Calculated properties

Formula; Space group; System; Functional; Remark; Volume [Å³/atom]; expt.
BaNi2Si2O7; I4/mmm; -; SevenNet-0 (machine-learned potential); not the ground state; 10.2; -
CSi3Ge4; P3m1; -; r2SCAN+SOC; -; 19.0; -
ordered BaGe1.5Si0.5; P-6m2; -; AM05; -; 27.2; -
LaNi2BiC; Cmcm; -; hybrid DFT (HSE06); -; 17.9; -
1T-PtSe2; -; -; r2SCAN+rVV10+SOC; -; 21.3; volume 20.18 Å³/atom (diffraction)
GaBNAs; P-6m2; -0.5% isotropic strain within the (0001) plane; r2SCAN+D3(BJ); -; 15.9; -
BaCaIr2N2; P-4m2; -; DFT (LDA); -; 17.6; -
BaGeF6; R-3m; -; PET-MAD-S 1.6 (machine-learned potential); -; 13.8; volume 13.63 Å³/atom (diffraction)
Al3N2P; Imm2; -0.8% isotropic strain within the (001) plane; DFT (LDA); -; 12.7; -
Mg2ScPd; F-43m; -; MACE-MPA-0 (machine-learned potential); -; 19.4; -
ZnAlAsO; Pca21; -; r2SCAN+D3(BJ); -; 16.2; -
LiScNiSi; F-43m; -; DFT-PBEsol; -; 12.9; -
LaAu4Ag2; I4/mmm; -; hybrid DFT (HSE06); -; 20.4; -
delafossite PdCoO2; R-3m; at 5 GPa; DFT (LDA); -; 9.6; -
ScGa5N6; P-4m2; -; DFT (r2SCAN); -; 11.9; -
alpha-Bi2SeO5; -; -; SevenNet-l3i5+D3(BJ) (machine-learned potential); -; 16.0; volume 15.91 Å³/atom (293 K, diffraction)
Pd3AgAu2O6; P2/m; -; DFT-PBEsol; -; 13.5; -
TiAuZn; P4mm; -; PET-OMat-S (machine-learned potential); -; 16.3; -
Ga2AlAsSb2; I-4m2; uniaxially strained by -1% along [110]; hybrid DFT (HSE06); -; 21.5; -
SnPtMo2S8; P-6m2; -; rVV10; -; 20.1; -
AuAlTe2; I-42d; -; vdW-DF2; -; 33.7; -
Cu2Al3; P-3m1; -; DFT (r2SCAN); -; 14.5; -
body-centered cubic Nb; -; uniaxially strained by -1.5% along [001]; DFT-PBEsol; -; 17.4; unstrained Nb (Im-3m): volume 17.98 Å³/atom (diffraction)
ordered Mo0.75W0.25; Pm-3n; -; TM; -; 15.9; -
ordered Cd0.75Zn0.25S; P3m1; -; DFT-PBEsol; -; 23.3; -
SrCdBiF; P4/nmm; -; hybrid DFT (HSE06); -; 24.9; -
KBaAs; F-43m; -; DFT (r2SCAN); -; 39.6; -
Co2PtNiAl2; P-4m2; -; HISS; doubtful; 15.2; -
Ca2RuZn3; R-3m; -; PET-OMAD-S (machine-learned potential); -; 18.1; -
MgZn3Te4; P-43m; -3% biaxial strain in the (110) plane; DFT (r2SCAN); -; 28.8; -
Al3P2As; P3m1; +1.5% isotropic strain within the (0001) plane; PET-OMat-S (machine-learned potential); -; 22.2; -
B4As3P; Cm; -; PET-OMAD-S (machine-learned potential); -; 13.1; -